Computed values

Pb<sub>2</sub>SiGe<sub>2</sub> in No. 8, +2% axial strain in the [100] direction by DFT-PBEsol -> V/N 28.7 A^3/atom
BaCaBiBr in No. 166, -3% axial strain in the [1-100] direction by DFT-r2SCAN -> V/N 39.5 A^3/atom
PdPtSi<sub>2</sub> in No. 99, +1% axial strain in the [100] direction by AM05 -> V/N 14.1 A^3/atom
Pd3In in Pm-3m, +3.6% biaxial strain in the (110) plane by rSCAN -> V/N 16.7 A^3/atom
Cd<sub>2</sub>Hg<sub>3</sub>S<sub>2</sub>Se<sub>3</sub> in No. 8, under biaxial strain of -1.2% in the (100) plane by DFT-PBEsol -> V/N 27.0 A^3/atom
AgAl in No. 221 by DFT (LDA) -> V/N 15.7 A^3/atom; vs experimental value: AgAl (R-3m): volume = 17.18 Å³/atom (diffraction)
MgZnO<sub>2</sub> in No. 12 by rigid-ion Morse (force field) -> V/N 9.3 A^3/atom
V<sub>4</sub>Mo<sub>3</sub>Ru<sub>2</sub> in No. 164, at a pressure of 4 GPa by DFT-r2SCAN -> V/N 13.8 A^3/atom
Mn<sub>3</sub>As in No. 223 by DFT-PBEsol -> V/N 11.2 A^3/atom
Mg<sub>3</sub>Hg<sub>4</sub>Se<sub>2</sub>Te<sub>5</sub> in No. 160, at a pressure of 6 GPa by DFT-HSE06 -> V/N 29.0 A^3/atom
GaBr2 in C2/m, at 3 GPa by DFT (LDA) -> V/N 26.2 A^3/atom
C6H4S4 in P-1, at 1.5 GPa by SevenNet-l3i5+D3(BJ) (machine-learned potential) -> V/N 12.6 A^3/atom; vs experimental value: C6H4S4 (P-1) at ambient pressure: volume = 14.46 Å³/atom (100 K, diffraction)
Pb<sub>2</sub>CdSeO<sub>6</sub> in No. 225 by rev-vdW-DF2 -> V/N 13.1 A^3/atom
Y<sub>4</sub>RuNi<sub>3</sub> in No. 139, under biaxial strain of +0.75% in the (001) plane by DFT-PBEsol -> V/N 18.8 A^3/atom
IrCo<sub>3</sub> in No. 221 by r2SCAN+rVV10 -> V/N 12.0 A^3/atom
Nb<sub>4</sub>Au<sub>3</sub> in No. 191 by DFT (LDA) -> V/N 17.1 A^3/atom
bcc tantalum by DFT (LDA) -> V/N 17.2 A^3/atom; vs experimental value: volume = 18.01 Å³/atom (diffraction)
Ba2Bi2O5 in Ima2, -1.5% biaxial strain in the (001) plane by DFT-HSE06 -> V/N 19.4 A^3/atom
UAu<sub>2</sub> in No. 65, under biaxial strain of +3% in the (001) plane by DFT-HSE06 -> V/N 21.6 A^3/atom; vs experimental value: unstrained UAu2 (P-3m1): volume = 20.30 Å³/atom (diffraction)
Na<sub>2</sub>SiMoN<sub>4</sub> in No. 82, under biaxial strain of +1.5% in the (001) plane by vdW-DF-C09 -> V/N 13.7 A^3/atom
elpasolite Cs<sub>2</sub>NaYbCl<sub>6</sub>, under biaxial strain of +1.2% in the (001) plane by PET-OMat-S (machine-learned potential) -> V/N 32.2 A^3/atom
Hf<sub>3</sub>TiRh<sub>4</sub>Si<sub>4</sub> in No. 8 by DFT-PBEsol -> V/N 15.1 A^3/atom
PtAg in Fd-3m by PET-MAD-S 1.6 (machine-learned potential) -> V/N 16.1 A^3/atom
Au<sub>6</sub>Mn<sub>5</sub> in No. 71 by DFT-r2SCAN (remark: not the ground state) -> V/N 17.2 A^3/atom
Ca2MoRuO6 in C2/m by PET-OMat-S (machine-learned potential) (remark: doubtful: it relaxed to a cell whose proportions differ from the given one's by over 8%) -> V/N 11.8 A^3/atom
PtLi<sub>7</sub> in No. 225 by DFT-PBEsol -> V/N 15.2 A^3/atom
Pb3STeSe in C2/m, -1.2% biaxial strain in the (100) plane by r2SCAN+rVV10 -> V/N 29.3 A^3/atom
Ba2FePtO6 in Fm-3m, +1.6% biaxial strain in the (110) plane by DFT-PBEsol -> V/N 12.9 A^3/atom
Sr2UCoO6 in Fm-3m by DFT-PBEsol -> V/N 13.4 A^3/atom
HfMnCoRh in No. 216, +0.5% axial strain in the [001] direction by DFT-r2SCAN -> V/N 14.9 A^3/atom
TiTaNbMo<sub>6</sub> in No. 149 by DFT-PBEsol -> V/N 15.8 A^3/atom
TiCdMg2 in P4/mmm by BEEF-vdW -> V/N 20.2 A^3/atom